Compound, Space group, Case, Method, Remark, Result, experiment
wurtzite ZnSe, P6_3mc, -, PET-OMat-S (machine-learned potential), -, mean lattice thermal conductivity at 300 K 13.88 W/(m K); lattice thermal conductivity across the c axis at 300 K 13.63 W/(m K); lattice thermal conductivity along the c axis at 300 K 14.37 W/(m K); mean lattice thermal conductivity at 300 K with a single isotope of each element 14.55 W/(m K), "ZnSe (F-43m): thermal conductivity = 0.19 W/(cm K) (300 K, lattice part), thermal conductivity = 18 W/(m K) (polycrystal, CVD)"
Mg3ZnO4, P3m1, +1.5% (0001) biaxial strain, PET-OMat-S (machine-learned potential), -, mean lattice thermal conductivity at 300 K 33.82 W/(m K); lattice thermal conductivity across the c axis at 300 K 41.58 W/(m K); lattice thermal conductivity along the c axis at 300 K 18.30 W/(m K); mean lattice thermal conductivity at 300 K with a single isotope of each element 36.24 W/(m K), -
Hf2N2Se, P-3m1, -, PET-OMat-S (machine-learned potential), -, mean lattice thermal conductivity at 300 K 13.82 W/(m K); lattice thermal conductivity across the c axis at 300 K 17.42 W/(m K); lattice thermal conductivity along the c axis at 300 K 6.619 W/(m K); mean lattice thermal conductivity at 300 K with a single isotope of each element 14.81 W/(m K), -
Al3NPAs, Imm2, -1% axial strain in the [010] direction, PET-OMat-S (machine-learned potential), -, mean lattice thermal conductivity at 300 K 22.04 W/(m K); mean lattice thermal conductivity at 300 K with a single isotope of each element 22.04 W/(m K), -
HfSnO4, I-4m2, +0.8% (110) biaxial strain, PET-OMAD-S (machine-learned potential), -, mean lattice thermal conductivity at 300 K 16.78 W/(m K); lattice thermal conductivity across the c axis at 300 K 20.46 W/(m K); lattice thermal conductivity along the c axis at 300 K 9.438 W/(m K); mean lattice thermal conductivity at 300 K with a single isotope of each element 16.97 W/(m K), -
Mg3Zn2O5, R-3m, +0.8% (0001) biaxial strain, r²SCAN, -, mean lattice thermal conductivity at 300 K 9.740 W/(m K); lattice thermal conductivity across the c axis at 300 K 11.32 W/(m K); lattice thermal conductivity along the c axis at 300 K 6.579 W/(m K); mean lattice thermal conductivity at 300 K with a single isotope of each element 9.994 W/(m K), -
CuAu-ordered GaAlN2, P-4m2, at 6 GPa, PET-OMat-S (machine-learned potential), -, mean lattice thermal conductivity at 300 K 152.8 W/(m K); lattice thermal conductivity across the c axis at 300 K 169.6 W/(m K); lattice thermal conductivity along the c axis at 300 K 119.0 W/(m K); mean lattice thermal conductivity at 300 K with a single isotope of each element 165.4 W/(m K), -
SnGeSi4, I-4m2, under +1.2% shear between [110] and [001], r²SCAN, doubtful: the differences between the cells may be largely numerical noise or rounding, mean lattice thermal conductivity at 300 K 40.47 W/(m K); lattice thermal conductivity across the c axis at 300 K 47.02 W/(m K); lattice thermal conductivity along the c axis at 300 K 27.37 W/(m K); mean lattice thermal conductivity at 300 K with a single isotope of each element 46.45 W/(m K), -
GaN, P4_2/mnm, P = 4 GPa, PET-MAD-S 1.6 (machine-learned potential), -, mean lattice thermal conductivity at 300 K 130.6 W/(m K); lattice thermal conductivity across the c axis at 300 K 118.3 W/(m K); lattice thermal conductivity along the c axis at 300 K 155.2 W/(m K); mean lattice thermal conductivity at 300 K with a single isotope of each element 142.3 W/(m K), "GaN (P63mc): thermal conductivity = 2 W/(cm K) (single crystal, 1e+18 carriers per cm³, in the basal plane, 298 K, n-type, laser flash); GaN (P63mc) at ambient pressure: thermal conductivity = 200 W/(m K) (along c); GaN (phase not stated) at ambient pressure: thermal conductivity = 2.3 W/(cm K) (single crystal, freestanding bulk, low dislocation density)"
CaCdO2, R-3m, -, GGA-PBEsol, doubtful, mean lattice thermal conductivity at 300 K 7.861 W/(m K); lattice thermal conductivity along the c axis at 300 K 6.171 W/(m K); mean lattice thermal conductivity at 300 K with a single isotope of each element 7.998 W/(m K), -
Hg4Te3S, P-43m, -, GGA-PBEsol, doubtful, mean lattice thermal conductivity at 300 K 0.406 W/(m K); mean lattice thermal conductivity at 300 K with a single isotope of each element 0.407 W/(m K), -
In2GaSbAs2, Imm2, -, PET-OMAD-S (machine-learned potential), -, mean lattice thermal conductivity at 300 K 11.52 W/(m K); mean lattice thermal conductivity at 300 K with a single isotope of each element 11.57 W/(m K), -
SrO2, C2/c, -, PET-OMAD-S (machine-learned potential), -, mean lattice thermal conductivity at 300 K 5.353 W/(m K); mean lattice thermal conductivity at 300 K with a single isotope of each element 5.364 W/(m K), -
Al2BAs3, P3m1, -0.5% axial strain in the [0001] direction, PET-OMAD-S (machine-learned potential), -, mean lattice thermal conductivity at 300 K 27.61 W/(m K); lattice thermal conductivity across the c axis at 300 K 30.00 W/(m K); lattice thermal conductivity along the c axis at 300 K 22.84 W/(m K); mean lattice thermal conductivity at 300 K with a single isotope of each element 27.77 W/(m K), -
BeZn2O3, Cmc21, -, r²SCAN, -, mean lattice thermal conductivity at 300 K 20.35 W/(m K); mean lattice thermal conductivity at 300 K with a single isotope of each element 21.61 W/(m K), -
AlIn2GaO6, P-6m2, -, r²SCAN, doubtful: two programs disagree under PBEsol, mean lattice thermal conductivity at 300 K 22.18 W/(m K); lattice thermal conductivity across the c axis at 300 K 23.70 W/(m K); mean lattice thermal conductivity at 300 K with a single isotope of each element 22.26 W/(m K), -
C, Fd-3m, -1.2% axial strain in the [111] direction, PET-OMat-S (machine-learned potential), -, mean lattice thermal conductivity at 300 K 2347 W/(m K); lattice thermal conductivity across the c axis at 300 K 2321 W/(m K); lattice thermal conductivity along the c axis at 300 K 2397 W/(m K); mean lattice thermal conductivity at 300 K with a single isotope of each element 3301 W/(m K), "unstrained C (Fd-3m): thermal conductivity = 2200 W/(m K) (300 K), thermal conductivity = 2400 W/(m K) (single crystal, 295 K); unstrained C (diamond, Fd-3m): thermal conductivity = 2000 W/(m K)"
NaNbO2, P63/mmc, -, PET-MAD-S 1.6 (machine-learned potential), -, mean lattice thermal conductivity at 300 K 25.58 W/(m K); lattice thermal conductivity across the c axis at 300 K 35.11 W/(m K); lattice thermal conductivity along the c axis at 300 K 6.541 W/(m K); mean lattice thermal conductivity at 300 K with a single isotope of each element 25.59 W/(m K), -
Al3As2Sb, P3m1, +1% (0001) biaxial strain, PET-MAD-S 1.6 (machine-learned potential), -, mean lattice thermal conductivity at 300 K 37.28 W/(m K); lattice thermal conductivity across the c axis at 300 K 42.64 W/(m K); lattice thermal conductivity along the c axis at 300 K 26.57 W/(m K); mean lattice thermal conductivity at 300 K with a single isotope of each element 37.81 W/(m K), -
NaSrAs, F-43m, -, r²SCAN, -, mean lattice thermal conductivity at 300 K 3.502 W/(m K); mean lattice thermal conductivity at 300 K with a single isotope of each element 3.505 W/(m K), -
CaO2, Pna2_1, -, GGA-PBEsol, -, mean lattice thermal conductivity at 300 K 7.153 W/(m K); mean lattice thermal conductivity at 300 K with a single isotope of each element 7.206 W/(m K), -
zinc-blende BeSe, -, -, GGA-PBEsol, -, mean lattice thermal conductivity at 300 K 109.7 W/(m K); mean lattice thermal conductivity at 300 K with a single isotope of each element 264.6 W/(m K), -
MgV2O6, C2/m, P = 16 GPa, PET-MAD-S 1.6 (machine-learned potential), -, mean lattice thermal conductivity at 300 K 8.728 W/(m K); mean lattice thermal conductivity at 300 K with a single isotope of each element 8.758 W/(m K), -
Ga3AlAs2P2, Cmm2, -, PET-OMAD-S (machine-learned potential), -, mean lattice thermal conductivity at 300 K 25.04 W/(m K); mean lattice thermal conductivity at 300 K with a single isotope of each element 25.46 W/(m K), -
Y2Zn2AsSbO2, P4mm, -, GGA-PBEsol, doubtful, mean lattice thermal conductivity at 300 K 3.126 W/(m K); lattice thermal conductivity along the c axis at 300 K 1.913 W/(m K); mean lattice thermal conductivity at 300 K with a single isotope of each element 3.137 W/(m K), -
zincite (ZnO), -, +1% axial strain in the [11-20] direction, PET-OMat-S (machine-learned potential), -, mean lattice thermal conductivity at 300 K 44.75 W/(m K); lattice thermal conductivity across the c axis at 300 K 42.13 W/(m K); lattice thermal conductivity along the c axis at 300 K 50.00 W/(m K); mean lattice thermal conductivity at 300 K with a single isotope of each element 48.79 W/(m K), "unstrained ZnO (P63mc): thermal conductivity = 54 W/(m K) (single crystal, along c, 300 K); unstrained ZnO (wurtzite, P63mc): thermal conductivity = 0.54 W/(cm K) (approximate value), thermal conductivity = 60 W/(m K) (in the basal plane)"
Mg3CdS4, Cmmm, -, PET-OMat-S (machine-learned potential), -, mean lattice thermal conductivity at 300 K 3.746 W/(m K); mean lattice thermal conductivity at 300 K with a single isotope of each element 3.783 W/(m K), -
zinc-blende CdTe, F-43m, +3.38% shear strain between [001] and [110], PET-MAD-S 1.6+D3(BJ) (machine-learned potential), doubtful, mean lattice thermal conductivity at 300 K 5.267 W/(m K); mean lattice thermal conductivity at 300 K with a single isotope of each element 5.383 W/(m K), unstrained CdTe (F-43m): thermal conductivity = 7.5 W/(m K) (300 K)
SiSnO4, Cmmm, -, PET-OMAD-S (machine-learned potential), -, mean lattice thermal conductivity at 300 K 30.89 W/(m K); mean lattice thermal conductivity at 300 K with a single isotope of each element 32.22 W/(m K), -
Al3BP3As, Pmm2, -0.5% (001) biaxial strain, PET-OMat-S (machine-learned potential), -, mean lattice thermal conductivity at 300 K 30.55 W/(m K); mean lattice thermal conductivity at 300 K with a single isotope of each element 30.65 W/(m K), -
Cu2MgO4, I4_1/amd, -, PET-OMat-S (machine-learned potential), -, mean lattice thermal conductivity at 300 K 19.82 W/(m K); lattice thermal conductivity across the c axis at 300 K 28.02 W/(m K); lattice thermal conductivity along the c axis at 300 K 3.398 W/(m K); mean lattice thermal conductivity at 300 K with a single isotope of each element 20.14 W/(m K), -
LiNbO2, P63/mmc, -, GGA-PBEsol, -, mean lattice thermal conductivity at 300 K 22.39 W/(m K); lattice thermal conductivity across the c axis at 300 K 31.01 W/(m K); lattice thermal conductivity along the c axis at 300 K 5.148 W/(m K); mean lattice thermal conductivity at 300 K with a single isotope of each element 22.77 W/(m K), -